Computed values

Q: What does SevenNet-0 (machine-learned potential) give for 2H-BaMnO3 (space group P6_3/mmc, #194) (+2% biaxial strain parallel to (10-10)) (remark: not the ground state)?
A: The volume is 14.8 Å³/atom.
When unstrained BaMnO3 (P63/mmc) is measured, the volume is 13.54 Å³/atom (diffraction).

Task: estimate the PBEsol result for rhombohedral LiGaS2 (space group R3m, #160).
Answer: volume 19.6 Å³/atom
Measurements on LiGaS2 (Pna21) find a volume of 20.01 Å³/atom (diffraction).

Q: What does LDA give for monoclinic La2ScAlO6 (space group C2/m, #12) (+3% biaxial strain parallel to (100))?
A: The volume is 12.1 Å³/atom.

Task: estimate the PBEsol result for tetragonal Na2MnGeS4 (space group I-42m, #121) (-2.4% biaxial strain parallel to (110)).
Answer: volume 19.1 Å³/atom

Q: What does MACE-MPA-0+D3(BJ) (machine-learned potential) give for trigonal Al8Te2Se3S3 (space group P3m1, #156)?
A: The volume is 24.9 Å³/atom.

Task: estimate the PBEsol result for tetragonal LaMg4Si3 (space group P4/mmm, #123).
Answer: volume 21.0 Å³/atom

Task: estimate the SevenNet-0+D3(BJ) (machine-learned potential) result for orthorhombic CsSnI2Br (space group Imma, #74) (C2/m-ordered).
Answer: volume 44.2 Å³/atom

Q: What does PBEsol give for rhombohedral PbZnTe2 (space group R-3m, #166) (pressurized to 1 GPa)?
A: The volume is 26.9 Å³/atom.

Q: What does vdW-DF-cx give for tetragonal Cu6PtNi (space group P4/mmm, #123)?
A: The volume is 11.8 Å³/atom.

Task: estimate the PBE result for monoclinic Al2TaNbO8 (space group Cm, #8) (-0.75% biaxial strain parallel to (001)).
Answer: volume 11.9 Å³/atom

Task: estimate the GFN1-xTB (tight binding) result for tetragonal GeSi5N8 (space group I-4, #82) (pressurized to 4 GPa).
Answer: volume 10.4 Å³/atom

Task: estimate the PET-MAD-S 1.6 (machine-learned potential) result for HfWO4 (space group Pmn21) (at 2 GPa).
Answer: volume 11.8 Å³/atom

Q: What does PET-MAD-S 1.6 (machine-learned potential) give for hexagonal W6ZnSiSe6 (space group P-6, #174)?
A: The volume is 19.1 Å³/atom.

Task: estimate the r2SCAN result for cubic AgIn2 (space group Fm-3m, #225).
Answer: volume 24.2 Å³/atom
Experiment gives AgIn2 (I4/mcm) a volume of 22.17 Å³/atom (diffraction).

Q: What does PBE give for tetragonal GaAlP2 (space group P-4m2, #115) (+1% biaxial strain parallel to (001))?
A: The volume is 21.1 Å³/atom.

Q: What does MACE-MPA-0 (machine-learned potential) give for Pt4AgCuIn2 (space group P4/mmm) (-3% uniaxial strain along [110])?
A: The volume is 16.3 Å³/atom.